Simulation summary

DFT-HSE06 run on CdSiTeO6 (space group #149) finished: calculated band gap = 4.43 eV
rev-vdW-DF2 run on Ba2CoAuN (space group #123) finished: calculated band gap = 0.00 eV
MGGAC run on YCd2SbO6 (space group R3), +0.75% shear strain between [0001] and [11-20] finished: calculated band gap = 2.84 eV
DFT-HSE06 run on SrIn2O4 (space group Pnma), +2.4% uniaxial strain along [001] finished: calculated band gap = 3.46 eV [expt.: unstrained SrIn2O4 (tunnel structure, Pnma): band gap = 3.6 eV]
vdW-DF2 run on barium cyanamide (space group #166) finished: calculated band gap = 2.38 eV
DFT-HSE06 run on TiGe2 (space group P6222) finished: calculated band gap = 0.00 eV [expt.: TiGe2 (Fddd): band gap = 0 eV (metallic, no gap)]
r2SCAN0 run on lithium zinc phosphide (space group #129) finished: calculated band gap = 2.64 eV [expt.: LiZnP (F-43m): band gap = 2.04 eV (direct)]
DD-PBE0 run on Sn2F3Br (space group #63) finished: calculated band gap = 4.15 eV
B3LYP run on RbBiSe2 (space group R-3m), on the lattice of RbBiS2 finished: calculated band gap = 2.29 eV
DFT-HSE06 run on TaV2N (space group #12) finished: calculated band gap = 0.00 eV
DFT-HSE06 run on BaLa2Pt (space group R3m), on the lattice of BaLa2Co finished: calculated band gap = 0.00 eV
HSE06+D3(BJ) run on tetradymite-type Bi2Te2Se (space group #166) finished: calculated band gap = 0.38 eV [expt.: band gap = 0.3 eV (kawazulite, rhombohedral tetradymite-type, single crystal, 295 K, infrared reflectance with Kramers-Kronig analysis)]
RS-DDH run on ordered Mg0.5Cd0.25Zn0.25Se (space group #38) finished: calculated band gap = 2.86 eV
DFT-PBEsol run on BeCd2Hg2Te5 (space group P1) finished: calculated band gap = 0.50 eV
DFT-HSE06 run on Li4SrAs2 (space group #166) finished: calculated band gap = 1.48 eV
DFT (LDA) run on scheelite-type lutetium orthovanadate finished: calculated band gap = 2.50 eV [expt.: LuVO4 (I41/amd): band gap = 3.87 eV (luminescence excitation spectra)]
r2SCAN+rVV10 run on NiCu2Al (space group #216), on the lattice of PtCu2Al finished: calculated band gap = 0.00 eV
DFT (LDA) run on ordered Sn0.5Ge0.5S2 (space group #112), on the lattice of SnGeSe4 finished: calculated band gap = 0.91 eV
DFT-r2SCAN run on NbNi3 (space group Pm-3n) finished: calculated band gap = 0.00 eV
r2SCAN0 run on wolframite-type scandium niobate (space group #13) finished: calculated band gap = 6.22 eV [expt.: band gap = 4.8 eV (monoclinic wolframite-type, powder, UV-vis diffuse reflectance)]
GW (G0W0 from PBE) run on CsHO (space group Cmc21), -1.5% biaxial strain in the (001) plane finished: calculated band gap = 6.02 eV
DFT-r2SCAN run on lithium hexahydridoplatinate(IV) (space group #225), +2.4% biaxial strain in the (001) plane finished: calculated band gap = 3.30 eV
HSE06+D3(BJ) run on PtNO2F6 (space group #65), at 3 GPa (remark: doubtful) finished: calculated band gap = 1.38 eV
DFT-HSE06 run on B2PAs (space group #115) finished: calculated band gap = 1.81 eV